Calculated properties

lutetium indium gallium oxide LuIn2GaO6 (R3), keeping the ScIn2GaO6 lattice; r2SCANh; calculated band gap: 4.11 eV
V2Al5 (P4/mbm); rev-vdW-DF2; calculated band gap: 0.00 eV
AlB3N4 (Pmm2), at p = 0.5 GPa; DFT (LDA); calculated band gap: 2.85 eV
ordered Ti0.5Hf0.5O2 (F-43m), under biaxial strain of +0.5% in the (001) plane; DFT (LDA); calculated band gap: 4.04 eV [experimental value: Ti0.5Hf0.5O2 (orthorhombic, Pbcn): optical gap = 3.42 eV (nanostructure, nanocrystalline sputtered film, allowed indirect transition, optical transmission)]
HfSiC2 (P3m1); PBE+SOC; calculated band gap: 0.71 eV
Na3Cl2Br (P-6m2), under biaxial strain of -3% in the (0001) plane; GW (G₀W₀@PBE); calculated band gap: 6.37 eV
hafnium molybdenum telluride HfMoTe4 (P-6m2), keeping the TiMoTe4 lattice; DFT-PBE; calculated band gap: 0.00 eV
hieratite (K2SiF6), [001] axis strained uniaxially by -0.8%; PBE+D3; calculated band gap: 7.40 eV [experimental value: unstrained K2SiF6 (Fm-3m): optical gap = 9.6 eV (powder, 7.3 K, exciton peak in synchrotron VUV luminescence excitation spectrum)]
ordered Ba0.5Sr0.5TiO3 (Fm-3m), under biaxial strain of -0.75% in the (111) plane; DFT-PBEsol; calculated band gap: 1.81 eV [experimental value: Ba0.5Sr0.5TiO3 (alloy, Pm-3m): optical gap = 3.2 eV (film, spin-coated at 8000 rpm on Si, annealed at 850 C, Tauc plot from reflectance)]
Hg6SSe5 (P3m1), on the lattice of Cd6SSe5; HSEsol; calculated band gap: 0.00 eV
ordered W0.5Mo0.5O3 (P4cc); PBE0@PBE; calculated band gap: 3.12 eV
stannite Cu2MnSnS4 (I-42m), +1.5% biaxial strain in the (100) plane; DFT-PBEsol; calculated band gap: 0.00 eV [experimental value: unstrained Cu2MnSnS4 (stannite, I-42m): band gap = 1.59 eV (direct)]
NaPb2O6I (Fm-3m); DFT-PBEsol; calculated band gap: 2.82 eV
AlBNP (Pmm2); DFT-PBE; calculated band gap: 0.00 eV
ordered Ga0.75Al0.25N (Pmc21), [100] axis strained uniaxially by +3%; HSE06@PBE; calculated band gap: 3.34 eV [experimental value: Ga0.75Al0.25N (alloy, amorphous): optical gap = 4.1 eV (film, from transmission cutoff near 300 nm, UV-visible transmission)]
Ni5In4Sn intermetallic (Cm); rSCAN; calculated band gap: 0.00 eV
ordered Ge0.25Sn0.5Si0.25O2 (Cmm2), keeping the HfSn2SiO8 lattice; DFT (r2SCAN); calculated band gap: 1.34 eV
Al2PAs (Ima2); DFT-PBEsol; calculated band gap: 1.13 eV
zinc-blende ZnO, [111] axis strained uniaxially by -0.8%; HSE06@PBE; calculated band gap: 2.35 eV [experimental value: unstrained ZnO (zinc blende, F-43m): band gap = 3.27 eV]
calcium bismuth arsenide Ca4BiAs (I4mm); WC; calculated band gap: 0.00 eV
Pb2SnS2Se (Cm); HSE06@PBE; calculated band gap: 0.62 eV
β-Si3N4 (P63/m), started as P63/m; DFT-PBEsol; calculated band gap: 4.12 eV [experimental value: Si3N4 (amorphous): band gap = 5.0 eV (298 K)]
ordered Hf0.4Zr0.6N (I4/mmm); DFT-PBEsol; calculated band gap: 0.00 eV
ordered HgS0.25Se0.75 (P3m1), under biaxial strain of +1.2% in the (0001) plane; hybrid DFT (HSE06); calculated band gap: 0.00 eV